First-principles data

## As1 Cu4 Na1 in Cmcm, #63
r2SCAN+rVV10 results
total magnetic moment per atom: 0.00 Bohr magnetons per atom

## Cl1 O4 Ta1 in P2_1, #4
PBE, of the electrons alone, at long wavelengths results
refractive index n: 1.968
optical birefringence: 0.592

## Al1 Er1 O6 W1 in P312, #149
HSE06 results
remark: 4f levels left out
calculated E_gap: 4.73 eV

## Ga2 Mg1 Te4 in I-42m, #121
r2SCAN results
total (electronic + ionic) dielectric constant: 10.6

## Ba1 C1 N2 in R-3m, #166
HSE06 results
calculated E_gap: 4.04 eV

## Bi3 K1 Na2 in Pmmm, #47
r2SCAN+rVV10 results
total magnetic moment per atom: 0.00 Bohr magnetons per atom

## SiSe in Cmcm
vdW-DF-cx results
density ρ: 3.68 g/cm3
DOS at the Fermi level: 0.048 per eV per atom

## Cl15 K6 Rb4 Tl5 in Immm, #71
HSE06 results
calculated E_gap: 4.86 eV

## Ag3 Br4 Li1 in Pm-3m, #221
r2SCAN+rVV10, averaged at 300 K results
⟨mh*⟩: 0.73 m_e

## S2 Sc1 Y1 in R-3m, #166, pair: Sc Y
a learned potential, in random cells that it relaxed and DFT didn't results
MLFF-predicted energy of ordering for MLFF-relaxed structures not relaxed in DFT: 9 meV atom⁻¹

## Mg1 Ni1 Y1 in Cmcm, #63
r2SCAN, from the optical spectrum results
free-carrier plasma frequency ωp: 4.35 eV

## C1 Ir1 Y1 in P4/mmm, #123
LDA results
average volume per atom: 15.8 A^3/atom

## In1 K3 Na2 O4 in P2_1/c, #14
r2SCAN results
average volume per atom: 18.1 A^3/atom

## F6 Ra2 Sr1 in Immm, #71
PBEsol, harmonic results
lowest zone-centre optic phonon wavenumber calculated with PBEsol (negative when imaginary): 63 cm-1
highest Γ-point phonon frequency without LO-TO splitting (PBEsol): 307 cm-1
min ωph(q) over cell-doubling q (PBEsol, < 0 if imaginary): 44 cm-1
GGA-PBEsol frequency of the leading phonon instability (negative, 0 if absent): 0 cm-1
ω_max (PBEsol phonons): 336 cm-1
average phonon frequency (PBEsol): 176 cm-1

## Ag1 Ba1 Se3 Y1 in Cmcm, #63
r2SCAN+rVV10 results
mh* along the heaviest direction: 1.12 m_e
vertical energy spacing from the valence band edge to the next band below: 0.08 eV
closest approach in energy of the next band to the lowest conduction band in the vicinity of the CBM: 0.31 eV
smallest energy separation to the next band among states near the valence band maximum: 0.00 eV

## Ca1 H1 Sn1 in P4/nmm, #129
r2SCAN results
density ρ: 4.37 g/cm3
cohesion energy: 3.16 eV/atom
DOS at the Fermi level: 0.162 per eV per atom

## In1 La1 Mg1 in P-62m, #189
r2SCAN results
density ρ: 5.37 g/cm3
formation energy with respect to competing phases: -47 meV atom⁻¹
cohesion energy: 3.22 eV/atom
DOS at the Fermi level: 0.14 per eV per atom

## Ru1 Sn2 in I4/mcm, #140
PBEsol with the coupling to phonons results
electronic heat capacity coefficient γel: 6.55 mJ/(mol K²)

## Al2 Ni1 Y1 in Cmcm, #63
PBEsol results
resistivity ρ at 300 K: 22.2 μΩ-cm

## Ag2 Au1 Lu3 O6 in C2/m, #12
r2SCAN, averaged at 300 K results
⟨mh*⟩: 0.99 m_e

## Al2 Si2 Y1 in P-3m1, #164
r2SCAN+rVV10 results
total magnetic moment per atom: 0.00 Bohr magnetons per atom

## S2 Sr1 in I4/mcm, #140
HSE06 results
calculated E_gap: 2.34 eV
measured: S2 Sr1 (C2/c): band gap = 2.47 eV (nanostructure, diffuse reflectance)

## SrAlSiH in P3m1
DD-RSH-CAM with spin-orbit coupling results
calculated E_gap: 1.13 eV
measured: band gap = 0.63 eV (powder, optical absorption)

## Na1 O2 Ta1 in P6_3/mmc, #194
HSE06 results
calculated E_gap: 2.35 eV